Simulation summary

Task: estimate the PET-OMat-S (machine-learned potential) result for C49 zirconium disilicide ((001) in-plane biaxial strain of -2%).
Answer: volume per atom 16.4 A^3/atom
Experimentally, unstrained ZrSi2 (Cmcm) has a volume of 16.71 Å³/atom (diffraction).

Q: What does rev-vdW-DF2 give for CuC2NH2Br (#2) ((010) in-plane biaxial strain of -1.2%)?
A: The calculated direct band gap is 1.056 eV.

Task: estimate the PET-OMat-S (machine-learned potential) result for La2LuAlO6 (#148).
Answer: lowest ω_opt(Γ) (< 0 if imaginary) 70.53 cm-1

Task: estimate the DFT-PBEsol result for InGa3Al2P6 (#25).
Answer: volume per atom 21.0 A^3/atom